First-principles data

1. Ga₄Te₃Se (No. 156), under 3 GPa pressure: HSE06+D3(BJ) atomic volume 25.6 Å³ per atom
2. B₂AsN (No. 115): PET-OMat-S (machine-learned potential) atomic volume 9.7 Å³ per atom
3. antiperovskite Mn₄N (No. 221): PBEsol atomic volume 10.0 Å³ per atom; vs experiment: volume = 11.57 Å³/atom (diffraction)
4. Pt₃In (No. 166): HSEsol+SOC atomic volume 15.7 Å³ per atom; vs experiment: Pt3In (Pm-3m): volume = 15.86 Å³/atom (diffraction)
5. CuBC₄N₄ (No. 215), biaxial ε∥ = -2.4%, (001) plane: PBEsol atomic volume 15.4 Å³ per atom
6. Y₂CS (No. 194): PET-MAD-S 1.6 (machine-learned potential) atomic volume 19.3 Å³ per atom
7. Ti3Al (Fmmm): rev-vdW-DF2 atomic volume 16.4 Å³ per atom; vs experiment: Ti3Al (P63/mmc): volume = 16.72 Å³/atom (300 K, diffraction)
8. Ca3GaAsO3 (P63/mmc): LDA atomic volume 19.3 Å³ per atom
9. SrCoS2O8 (C2/m): HSE06 atomic volume 13.3 Å³ per atom
10. GaAlO₃ (No. 160), under 0.5 GPa pressure: r2SCAN+D3(BJ) (remark: doubtful: it relaxed to a cell whose proportions differ from the given one's by over 8%) atomic volume 9.7 Å³ per atom
11. Ti3TaGa2N2 (P3m1): SG4 atomic volume 12.9 Å³ per atom
12. In4NSb3 (Pmm2): PBEsol atomic volume 28.5 Å³ per atom
13. Al₆As₅Sb (No. 21), under 3 GPa pressure: PBEsol atomic volume 23.0 Å³ per atom
14. Zn₂HfO₄ (No. 227): vdW-DF3-opt2 atomic volume 11.7 Å³ per atom
15. NaHO (Cmc21): MACE-MPA-0 (machine-learned potential) atomic volume 10.5 Å³ per atom; vs experiment: NaHO (P21/m): volume = 10.98 Å³/atom (diffraction)
16. Pb₄CdSe₅ (No. 87): PET-MAD-S 1.6 (machine-learned potential) atomic volume 28.3 Å³ per atom
17. Zr2CoAs4 (P-4m2): PBEsol atomic volume 17.5 Å³ per atom
18. Al₂B₃As₃Sb₂ (No. 44), under 8 GPa pressure: MACE-MPA-0 (machine-learned potential) atomic volume 17.6 Å³ per atom
19. Cd₂Si₂PSbAs₂ (No. 5), +2% [010] uniaxial strain: r2SCAN0 atomic volume 24.5 Å³ per atom
20. Sr2VWO6 (Fm-3m): MACE-MPA-0 (machine-learned potential) (remark: not the ground state) atomic volume 13.2 Å³ per atom
21. MgCdZn2S3Se (Cm): HSE06 atomic volume 22.7 Å³ per atom
22. Ga₂Al₃P₂Sb₃ (No. 160), under 1.5 GPa pressure: SOGGA atomic volume 24.5 Å³ per atom
23. Fe2CoPt3 (P2/m): HSE06 atomic volume 14.2 Å³ per atom
24. InScAl₃N₅ (No. 160), -1.2% [0001] uniaxial strain: LDA atomic volume 11.8 Å³ per atom